Crystal  Symmetry  System  Method  Remark  Result  expt.
hexagonal ordered Ti2CGe0.5Sn0.5  P-6m2  -  DFT-r2SCAN  -  intrinsic resistivity at 300 K 21 uOhm cm  -
rhombohedral Ca2BaSeO6  R-3  +1% biaxial strain in the (0001) plane  DFT-r2SCAN  -  V/N 14 Å³ per atom  -
monoclinic CaAsH  P21/m  -  RPA@r2SCAN  -  heat of formation -0.7 eV atom⁻¹  -
tetragonal AgEuSeF  P4/nmm  +1% uniaxial strain along [110]  DFT-PBEsol  -  a-axis length 4.079 Å; lattice parameter c 9.060 Å; volumetric mass density 7.882 g cm⁻³; mean distance to the closest neighbouring atom 2.620 Å; shortest Se–neighbor distance in the first coordination shell 2.756 Å; first-shell Se bond distance (max.) 2.756 Å  unstrained AgEuSeF (P4/nmm): a = 4.154, c = 9.218 Å (293 K, diffraction)
Al8PAs5Sb2  R3m  -  PET-OMAD-S+D3(BJ) (machine-learned potential)  -  G_VRH 33.14 GPa; Hill-averaged Young's modulus 85.55 GPa; elastic stiffness constant C11 116.5 GPa; elastic stiffness constant C12 46.03 GPa; elastic stiffness constant C13 38.89 GPa; elastic stiffness constant C33 132.4 GPa  -
tetragonal GaIr2Ti  P4/mmm  -  DFT-HSE06  -  N(E) within ~0.2 eV of EF 0.260 states/eV per atom; mean Fermi speed 8.449 10⁵ m/s  -
Ta2W2Cu  I4/mmm  -  DFT-r2SCAN  -  N(E) within ~0.2 eV of EF 0.613 states/eV per atom; Drude ħω_p (rms average over x, y and z) 4.153 eV; intraband plasma energy for polarisation parallel to the basal plane 4.455 eV; Drude plasma frequency for light polarized along c 3.471 eV; direction-averaged ρλ 12.71 10⁻¹⁶ Ω m²; in-plane ρλ product 11.37 10⁻¹⁶ Ω m²  -
tetragonal BaLi2Te2  I4/mmm  -  DFT-PBEsol  -  direction-averaged hole mass mh (harmonic mean) 0.445 m_0; G_VRH 18.45 GPa; Hill-averaged Young's modulus 46.54 GPa; elastic stiffness constant C11 68.22 GPa; elastic stiffness constant C12 10.59 GPa  -
hexagonal tricobalt nitride  P6322  -1.5% biaxial strain in the (11-20) plane  AM05  -  N(E) within ~0.2 eV of EF 1.217 states/eV per atom; spin polarization near the Fermi level -40.76 %; maximum site-projected spin moment 0.821 μ_B  -
orthorhombic Al4RuTi  Amm2  -  SevenNet-l3i5 (machine-learned potential)  without LO-TO splitting  ω_max(Γ) 360 cm⁻¹  -
tetragonal In4AuCuSc6  I4/mmm  -1.5% biaxial strain in the (001) plane  DFT-r2SCAN  -  V/N 21 Å³ per atom  -
monoclinic tin sesquiselenide  C2/m  -  r2SCAN-L  -  N(E) within ~0.4 eV of EF 0.424 states/eV per atom  -